Simulation summary

[WC] Ru (elemental ruthenium), -1.2% (11-20) biaxial strain: volume per atom = 13.3 Å³/atom; vs expt.: unstrained Ru (P63/mmc): volume 13.55 Å³/atom (diffraction)
[MACE-MPA-0 (machine-learned potential)] La2BiFeO6 (space group P-6m2): volume per atom = 16.4 Å³/atom
[GFN1-xTB (tight binding)] tetragonal HfZr3S8 (space group P-42m), at 1.5 GPa: volume per atom = 20.3 Å³/atom
[DFT-PBE] rhombohedral GaVCGe (space group R3m): volume per atom = 15.6 Å³/atom